formula	space group	case	theory	remark	result	measured
1T-lithium titanium disulfide	-	-	DFT-PBEsol	-	DOS near E_F (about ±0.4 eV) 0.455 states/eV per atom	-
CCdMnSc2	No. 123	-	SevenNet-l3i5 (machine-learned potential)	-	V/N 16.5 Å^3/atom	-
Zn2Pb2SSe3	P3m1	-	SOGGA11	-	electron band mass 0.33 m0	-
NbGe2 (niobium digermanide)	No. 139	-1.5% (001) biaxial strain	DFT-r2SCAN	-	V/N 15.9 Å^3/atom	-
C3H3BrN2O3	No. 11	-	r2SCAN+D3(BJ)	-	V/N 11.7 Å^3/atom	-
Ta2Cd	I4/mmm	-	SOGGA	-	V/N 18.3 Å^3/atom	-
Ge2LaNi2	No. 139	-	DFT-r2SCAN	-	V/N 17.3 Å^3/atom	-
Bi2LiNaSe4	No. 10	-	DFT-HSE06	-	calculated VBM–CBM gap 1.68 eV	-
tetragonal calcium titanium trioxide perovskite	-	uniaxial strain ∥ [100]: +2.4%	DFT-PBEsol	doubtful	hole effective mass m_h* harmonically averaged over directions 1.956 m0	-
orthorhombic silver aluminium oxide	-	-0.5% (001) biaxial strain	DFT-HSE06	-	threshold energy for strong absorption (10 per micrometer) 4.999 eV; optical reflectance for 589 nm light 9.397 %; 589 nm refractive index 1.884; k (589 nm) 0.000; 193 nm refractive index 2.106; k (193 nm) 0.476	-
Ca4GeS6Sn	No. 12	-	DFT-r2SCAN	-	hole effective mass m_h* harmonically averaged over directions 0.356 m0	-
Ti2Cu2WRu3	P4mm	-	rev-vdW-DF2	-	DOS near E_F (about ±0.2 eV) 0.673 states/eV per atom	-
SmLuSi	I4/mmm	-	SevenNet-l3i5 (machine-learned potential)	without LO-TO splitting	ω_max(Γ) 227 cm-1	-
BaCaMg4Sb4	Cmme	-	DFT-HSE06	-	calculated VBM–CBM gap 0.64 eV	-
SnSi8C	R3m	-	PET-MAD-S 1.6 (machine-learned potential)	-	Hill shear modulus 47.79 GPa; isotropic Young's modulus in the Voigt–Reuss–Hill (VRH) scheme 121.4 GPa; elastic constant C11 142.5 GPa; elastic constant C12 55.18 GPa; elastic constant C13 50.39 GPa; elastic constant C33 203.8 GPa	-
Cu2GaMn	No. 225	-	WC	-	net magnetization 0.88 μB per atom	-
Ag8Tl	No. 139	-	DFT-r2SCAN	-	formation energy from the elements 0.04 eV per atom	-
F6Mn	No. 148	-	DFT (LDA)	-	largest on-site spin moment 0.938 Bohr magnetons	-
CdGeMn2O6	No. 146	-	DFT-r2SCAN	-	calculated VBM–CBM gap 1.22 eV	-
AlO6SiTa	No. 102	-	MACE-MPA-0 (machine-learned potential)	-	softest optical mode frequency at q = 0 (negative if unstable) 87.57 cm-1	-
P2Pd8Sb	No. 12	-	PET-MAD-S 1.6 (machine-learned potential)	-	incompressibility 149 GPa	-
NaScSe2	No. 194	-	PET-OMAD-S (machine-learned potential)	-	elastic constant C44 16.09 GPa; isotropic Poisson ratio (VRH) 0.286; polycrystalline P-wave velocity 4.298 km/s; transverse elastic wave velocity in the polycrystal 2.351 km/s; Debye temperature (elastic) 275.4 K	-
Fe5Ga	No. 12	without spin polarization	MS0	doubtful: it includes the strain energy of another functional's geometry	relative energy vs. the run started from ferromagnetic order 614.0 meV per Fe atom	-
C16H11BrO	No. 14	at 2 GPa	HSE06+D3	-	V/N 9.3 Å^3/atom	C16H11BrO (P21/c) at ambient pressure: volume 10.64 Å³/atom (153 K, diffraction)
Ag7Ge	Fm-3m	-	DFT-r2SCAN	-	lattice constant a 8.214 Å; density ρ 9.919 g/cc; mean nearest-neighbour distance 2.904 Å; shortest Ge nearest-neighbour distance 2.904 Å; first-shell Ge bond distance (max.) 2.904 Å	-
AgCs2F6Na	No. 225	-	DFT-r2SCAN	doubtful: the average over energy may be far from the value at the Fermi level itself, and can even change the other way	DOS near E_F (about ±0.2 eV) 0.953 states/eV per atom	-
AgCuAuSn	Pmmm	-	SG4	doubtful	Fermi-surface average of v_F 11.12 10⁵ m/s	-
ordered InP0.875As0.125	No. 42	-	DFT-PBEsol	-	formation energy from the elements -0.20 eV per atom	-
HfSe8Sn2Zr	No. 2	-	HSE06+D3(BJ)	doubtful	calculated lowest direct bandgap 0.233 eV	-
HfO8Ta3	No. 121	at the lattice parameters of Ta3TiO8	DFT-HSE06	-	DOS near E_F (about ±0.4 eV) 0.466 states/eV per atom	-
CaNi2O3	No. 71	-	DFT-r2SCAN	-	net magnetization 0.67 μB per atom	-
BaBiO6Rh	No. 162	-	BEEF-vdW	-	DOS near E_F (about ±0.4 eV) 0.333 states/eV per atom	-